When monoclinic SbSe2 (C2/m, no. 12) is calculated with DFT (r2SCAN), the volume is 28.9 Å³/atom.
We ran DFT (r2SCAN) on orthorhombic Cd2ZnS3 (Cmc21, no. 36) and found that its volume is 23.3 Å³/atom.
When B1 calcium polonide is calculated with DFT (r2SCAN), the volume is 35.0 Å³/atom.
When monoclinic KH2PO3S (Cm, no. 8) is calculated with DFT (r2SCAN), the volume is 14.3 Å³/atom. Experimentally, it has a volume of 14.40 Å³/atom (293 K, diffraction).
When cubic Fe3Co4Ga (Im-3m, no. 229) is calculated with DFT (r2SCAN), the volume is 11.5 Å³/atom.
When D019 Mn3Ga (P63/mmc, no. 194) is calculated with DFT (r2SCAN), the volume is 14.5 Å³/atom.
When Ta4BeB3 (Amm2) is calculated with DFT (r2SCAN), the volume is 11.6 Å³/atom.
When orthorhombic BaRhSn (Pnma, no. 62) is calculated with DFT (r2SCAN), the volume is 25.8 Å³/atom.
We ran DFT (r2SCAN) on tetragonal Li2MgZrO4 (I-4m2, no. 119) and found that its volume is 9.9 Å³/atom.
When orthorhombic Ca3Co2O7 (Cmc21, no. 36) is calculated with r2SCANh, the volume is 10.7 Å³/atom.
When AuCu3-type ScIn3 (Pm-3m, no. 221) is calculated with DFT (r2SCAN), the volume is 22.6 Å³/atom. Experimentally, ScIn3 (Pm-3m) has a volume of 22.18 Å³/atom (diffraction).
When Mn2GaC MAX phase (P63/mmc) is calculated with DFT (r2SCAN), the volume is 11.3 Å³/atom.
When 3R-copper(I) chromite is calculated with r2SCAN+U+rVV10, the volume is 10.8 Å³/atom. In the lab, CuCrO2 (R-3m) shows a volume of 10.91 Å³/atom (diffraction).
When Li3FeIn2O6 (C2/m) is calculated with r2SCAN+U, the volume is 10.3 Å³/atom.
We ran DFT (r2SCAN) on orthorhombic Sm2Pt3Ge5 (Ibam, no. 72) and found that its volume is 18.9 Å³/atom.
We ran DFT (r2SCAN) on monoclinic Ra3RuO6 (C2/m, no. 12) and found that its volume is 17.8 Å³/atom.
We ran DFT (r2SCAN) on orthorhombic Sr2AsF (Pmmn, no. 59) and found that its volume is 26.8 Å³/atom.
When monoclinic iron(III) arsenate (P21/c, no. 14) is calculated with DFT (r2SCAN), the volume is 12.5 Å³/atom. As measured, FeAsO4 (P21/c) has a volume of 12.36 Å³/atom (diffraction).
We ran r2SCAN+rVV10 on chalcopyrite copper indium disulfide (I-42d, no. 122) and found that its volume is 20.9 Å³/atom. In the lab, it shows a volume of 21.20 Å³/atom (diffraction).
When SrCaF4 (Cmc21) is calculated with DFT (r2SCAN), the volume is 16.1 Å³/atom.
We ran r2SCAN+rVV10 on monoclinic ScPO4·2H2O (P21/c, no. 14) and found that its volume is 10.2 Å³/atom. In experiments on ScPO4·2H2O (P21/c), the volume is 10.27 Å³/atom (293 K, diffraction).
We ran r2SCAN+rVV10 on monoclinic CaYBiSe4 (P2/m, no. 10) and found that its volume is 28.4 Å³/atom.
We ran DFT (r2SCAN) on h-LuFeO3 (P63cm, no. 185) and found that its volume is 12.0 Å³/atom. Experiment gives LuFeO3 (Pnma) a volume of 10.94 Å³/atom (diffraction).
We ran DFT (r2SCAN) on trigonal NaFeAlH6 (P312, no. 149) and found that its volume is 8.9 Å³/atom.
We ran DFT (r2SCAN) on orthorhombic Co2Si3 (Pcca, no. 54) and found that its volume is 11.7 Å³/atom.
We ran DFT (r2SCAN) on triclinic Ca3Al3N5 (P-1, no. 2) and found that its volume is 13.2 Å³/atom.
We ran DFT (r2SCAN) on LaCu (Pnma) (no spin) and found that its volume is 24.6 Å³/atom.
We ran DFT (r2SCAN) on Mg6SeS5 (C2/m) and found that its volume is 18.1 Å³/atom.
We ran DFT (r2SCAN) on tetragonal Ba3PbF8 (I4/mmm, no. 139) and found that its volume is 19.2 Å³/atom.
When LiAgGaF5 (C2/c) is calculated with DFT (r2SCAN), the volume is 12.6 Å³/atom.
When LiGa2V3O8 (R-3m) is calculated with hybrid DFT (HSE06), the volume is 10.1 Å³/atom.
We ran DFT (r2SCAN) on hexagonal InZr3N2 (P63/mmc, no. 194) and found that its volume is 15.6 Å³/atom.